At the r2SCAN meta-GGA level, S_{Te} (site 2 of 3) in ZnCd2Te3 in Cc (1/18 substitution) shows an a-axis lattice constant of 7.794 Å, a lattice parameter b of 13.53 Å, a c of 7.773 Å, an average distance from the impurity site to the 4 nearest atoms of 2.543 Å and a relative change in volume per atom of -1.805 %.
According to GGA-PBEsol, a (10-10) slab of Au5Ta (t_film ≈ 13 Å, surface ∥ parent {11-20}_hex) has an a-axis lattice constant of 4.820 Å, a lattice parameter b of 4.931 Å, an average nearest-neighbour interatomic distance of 2.749 Å and a z_max − z_min of the atomic positions of 11.30 Å.
At the r2SCAN meta-GGA level, Hg_{Al} in AlCdAsSe in R3m (1/7 substitution) shows an a-axis lattice constant of 4.138 Å, a c of 20.91 Å, an average distance from the impurity site to the 4 nearest atoms of 2.668 Å and a relative change in volume per atom of 1.743 %.
At the r2SCAN meta-GGA level, TiPo in P6_3/mmc shows an a-axis lattice constant of 3.824 Å, a c of 7.446 Å, a theoretical density of 9.047 g cm⁻³, an average nearest-neighbour interatomic distance of 2.888 Å and a minimum nearest-neighbour distance of 2.888 Å. When it is measured, a = 3.992, c = 6.569 Å.
According to r2SCAN meta-GGA, Al5As2Sb3 in Cm has an a-axis lattice constant of 13.99 Å, a lattice parameter b of 4.227 Å and a c of 10.36 Å.
According to r2SCAN meta-GGA, Ru substituting for Li in ferroelectric LiNbO3 in R3c (25% Ru) has an a-axis lattice constant of 5.100 Å, a c of 14.17 Å, an average distance from the impurity site to the 6 nearest atoms of 2.116 Å and a relative change in volume per atom of 0.781 %.
At the r2SCAN meta-GGA level, In substituting for Ge (site 4 of 4) in Sn5Ge7 in P2 (1 in 14) shows an a-axis lattice constant of 6.051 Å, a lattice parameter b of 6.074 Å, a c of 9.704 Å, an average distance from the impurity site to the 4 nearest atoms of 2.700 Å and a relative change in volume per atom of 1.763 %.
At the r2SCAN meta-GGA level, Sn3Ir4MgSr2 in P-4m2 shows an a-axis lattice constant of 4.418 Å and a c of 11.18 Å.
At the r2SCAN meta-GGA level, Cu_{Zn} (site 1 of 7) in Zn7MgO8 in R3m (1/21 substitution) shows an a-axis lattice constant of 3.223 Å, a c of 63.01 Å, an average distance from the impurity site to the 4 nearest atoms of 1.974 Å and a relative change in volume per atom of -0.202 %.
At the HSE06 hybrid DFT level, Te_{I} in NaH4O2I in P-1 (1/6 substitution) shows an a-axis lattice constant of 6.013 Å, a lattice parameter b of 7.248 Å, a c of 7.098 Å, an average distance from the impurity site to the 4 nearest atoms of 2.698 Å and a relative change in volume per atom of 0.001 %.
At the r2SCAN meta-GGA level, Na_{Mo} (6-fold site) in beta′-MoO3 in P2_1/c (1/8 substitution) shows an a-axis lattice constant of 7.360 Å, a lattice parameter b of 7.733 Å, a c of 10.89 Å, an average distance from the impurity site to the 6 nearest atoms of 2.314 Å and a relative change in volume per atom of 3.315 %.
According to r2SCAN meta-GGA, GaNi3B in R-3m has an a-axis lattice constant of 5.341 Å, a c of 6.557 Å, a theoretical density of 7.892 g cm⁻³, an average nearest-neighbour interatomic distance of 2.046 Å and a mean separation ⟨d⟩ between boron and its 6 closest neighbors of 1.890 Å.
At the r2SCAN meta-GGA level, Pb_{Pt} (next to 3 Al and 5 Ru) in Al4NiPt4Ru3 in Cm (1/12 substitution) shows an a-axis lattice constant of 6.785 Å, a lattice parameter b of 3.949 Å, a c of 15.44 Å, an average distance from the impurity site to the 8 nearest atoms of 2.833 Å and a relative change in volume per atom of 2.114 %.
At the r2SCAN meta-GGA level, Ge3SiC4 in Cm shows an a-axis lattice constant of 6.508 Å, a lattice parameter b of 6.513 Å and a c of 5.495 Å.
At the r2SCAN meta-GGA level, Bi substituting for Si (3-fold site) in Ba2Si in P31m (1 in 9) shows an a-axis lattice constant of 8.824 Å, a c of 5.206 Å, an average distance from the impurity site to the 3 nearest atoms of 3.443 Å and a relative change in volume per atom of 2.115 %.
According to r2SCAN meta-GGA, Hf3CN2 in P4/mmm has an a-axis lattice constant of 3.228 Å and a c of 13.69 Å.
According to r2SCAN meta-GGA, Zr6Ba2O13 in C2/m has an a-axis lattice constant of 15.77 Å, a lattice parameter b of 4.173 Å and a c of 9.808 Å.
According to r2SCAN meta-GGA, Sb_{Mo} (site 1 of 3) in Mo5WN6 in R32 (1/20 substitution) has an a-axis lattice constant of 4.970 Å, a c of 17.36 Å, an average distance from the impurity site to the 6 nearest atoms of 2.382 Å and a relative change in volume per atom of 2.193 %.
According to r2SCAN meta-GGA, Cs_{Ba} in Al2BaTe4 in P4/nbm (1/4 substitution) has an a-axis lattice constant of 8.749 Å, a c of 6.766 Å, an average distance from the impurity site to the 8 nearest atoms of 3.772 Å and a relative change in volume per atom of 2.646 %.
According to r2SCAN meta-GGA, SnPb4S4Se in C2/m has an a-axis lattice constant of 7.328 Å, a lattice parameter b of 4.231 Å and a c of 17.45 Å.
According to HSE06 hybrid DFT, Al4GaBP6 in Cm has an a-axis lattice constant of 19.61 Å, a lattice parameter b of 3.729 Å, a c of 6.177 Å, a theoretical density of 2.753 g cm⁻³, an average nearest-neighbour interatomic distance of 2.233 Å and an interaxial angle β in the conventional cell of 90.08 °.
At the r2SCAN meta-GGA level, N_{C} in CuCsC2 in P4_2/mmc (1/16 substitution) shows an a-axis lattice constant of 4.882 Å, a c of 9.295 Å, an average distance from the dopant site to its nearest neighbor of 1.193 Å and a relative change in volume per atom of -1.043 %.
According to r2SCAN meta-GGA, Nb_{Mg} in antifluorite Mg2C (1/32 substitution) has an a-axis lattice constant of 5.430 Å, an average distance from the impurity site to the 4 nearest atoms of 2.289 Å and a relative change in volume per atom of 0.422 %.
According to r2SCAN meta-GGA, Zr6Hf2CN7 in P-1 has an a-axis lattice constant of 3.240 Å, a lattice parameter b of 7.251 Å and a c of 8.591 Å.
According to HSE06 hybrid DFT, A-type Y2O3 has an a-axis lattice constant of 3.644 Å and a c of 5.839 Å.
At the r2SCAN meta-GGA level, Al substituting for Ga in OsGa2 in Fddd (1 in 24) shows an a-axis lattice constant of 4.715 Å, a lattice parameter b of 8.245 Å, a c of 8.713 Å, an average distance from the impurity site to the 10 nearest atoms of 2.660 Å and a relative change in volume per atom of -0.123 %.
At the r2SCAN+rVV10 level, Bi substituting for Sn in cotunnite-type SnCl2 in Pnma (12.5% Bi) shows an a-axis lattice constant of 7.887 Å, a lattice parameter b of 4.441 Å, a c of 9.236 Å, an average distance from the impurity site to the 7 nearest atoms of 3.142 Å and a relative change in volume per atom of 3.454 %.
According to r2SCAN meta-GGA, GaPt6Nb in P4/mmm has an a-axis lattice constant of 3.951 Å and a c of 7.862 Å.
According to r2SCAN meta-GGA, AgPt2B in P2_1/m has an a-axis lattice constant of 2.878 Å, a lattice parameter b of 5.594 Å and a c of 7.031 Å.
At the r2SCAN meta-GGA level, CrSrLiF6 in P312 shows an a-axis lattice constant of 5.144 Å and a c of 5.233 Å.
According to GGA-PBEsol, Rh3BaGe2 in Imma has an a-axis lattice constant of 7.309 Å, a lattice parameter b of 10.06 Å and a c of 5.798 Å.
At the r2SCAN meta-GGA level, Pd_{Ni} in D011 Al3Ni (1/8 substitution) shows an a-axis lattice constant of 6.640 Å, a lattice parameter b of 7.331 Å, a c of 4.786 Å, an average distance from the impurity site to the 9 nearest atoms of 2.553 Å and a relative change in volume per atom of 1.688 %.